Compound  Space group  Case  Method  Remark  Volume [Å³ per atom]  experimental value
Tl2Te5  No. 87  -  r²SCAN  -  36.8  -
Ga4P3N  No. 8  -  SevenNet-l3i5 (machine-learned potential)  -  18.5  -
HfO2 (hafnium dioxide)  No. 29  -  PET-OMat-S+D3(BJ) (machine-learned potential)  -  11.1  HfO2 (P21/c): volume 11.53 Å³/atom (diffraction)
TiTaCoAl3  No. 38  (010)-plane biaxial strain: +0.75%  r²SCAN  -  14.8  -
NiB  Cmcm  -  PET-OMat-S (machine-learned potential)  -  8.0  volume 8.02 Å³/atom (diffraction)
Ga2PSb  R3m  +0.5% biaxial strain in the (0001) plane  SevenNet-0 (machine-learned potential)  -  25.0  -
AgCuAl  No. 44  ε_[001] = +2%, uniaxial  GGA-PBE  -  14.8  -
cubic calcium zirconium oxide  No. 221  at p = 1.5 GPa  rigid-ion Morse (force field)  -  13.9  CaZrO3 (Pm-3m) at ambient pressure: volume 12.99 Å³/atom (diffraction)
Fe3CoB4  No. 44  -  GGA-PBE  -  8.0  -
In2AlP2As  No. 8  ε_[010] = -2%, uniaxial  GGA-PBEsol  -  24.2  -
AlP  P63/mmc  -  SevenNet-l3i5 (machine-learned potential)  doubtful: it relaxed to a cell whose proportions differ from the given one's by over 8%  19.4  -
ScPbAsI2  P-6m2  -  r²SCAN+rVV10  -  41.2  -